First-principles data

When ordered SnHf0.5Zr0.5O3 (space group R3m) (at p = 6 GPa) is calculated with PBE, the average electron effective mass is 0.38 m_e.
When In2AlP2Sb (space group I-4m2) is calculated with HSE06, the calculated lowest direct bandgap is 1.012 eV.
When a freestanding sheet of CaCl2 is calculated with LDA, the EA is 2.68 eV.
When Sc2YAl2N5 (space group R-3m) is calculated with PBEsol, the mean electronic dielectric constant ε∞ is 9.020, the directionally averaged long-wavelength refractive index is 3.003 and the wavenumber of the lowest-lying optical phonon at the Brillouin zone centre (negative if imaginary) is 96.35 cm-1.
We ran LDA on a freestanding sheet of TlBr (in-plane εxx = εyy = +0.8%) (remark: without LO-TO splitting) and found that its maximum zone-center phonon frequency (no LO-TO splitting) is 121 cm-1.
When Be2TaVC2 (space group P-6m2) (biaxially strained by +1.5% in the (10-10) plane) is calculated with PET-OMat-S (machine-learned potential), the volume per atom is 8.9 Å3/atom.
We ran HSE06@PBE on AlF3 (space group Pm-3m) (biaxially strained by +1.5% in the (111) plane) and found that its calculated lowest direct bandgap is 10.55 eV. In experiments on unstrained AlF3 (R-3c), the band gap is 11.0 eV (approximate value).
We ran PBEsol on rock-salt WC (biaxially strained by -1.5% in the (110) plane) (remark: without LO-TO splitting) and found that its maximum zone-center phonon frequency (no LO-TO splitting) is 487 cm-1.
We ran r²SCAN+rVV10 on B2NP (space group P-6m2) (at p = 3 GPa) and found that its cell length a is 2.897 Å, its unit-cell edge length c is 6.687 Å, its density is 2.276 g/cm3, its mean nearest-neighbour distance is 1.672 Å, its minimum first-shell coordination distance d_min of N is 1.672 Å and its first-shell N bond distance (max.) is 1.672 Å.
We ran PW91 on Cd7S6Se (space group R3m) (biaxially strained by -1% in the (0001) plane) and found that its average electron effective mass is 0.11 m_e.
We ran SevenNet-l3i5 (machine-learned potential) on Co (space group Fm-3m) and found that its volume per atom is 10.9 Å3/atom. Experimentally, Co (Fm-3m) has a volume of 11.17 Å³/atom (diffraction).
When TiTaMo (space group Imma) is calculated with PET-OMat-S (machine-learned potential) (remark: without LO-TO splitting), the maximum zone-center phonon frequency (no LO-TO splitting) is 425 cm-1.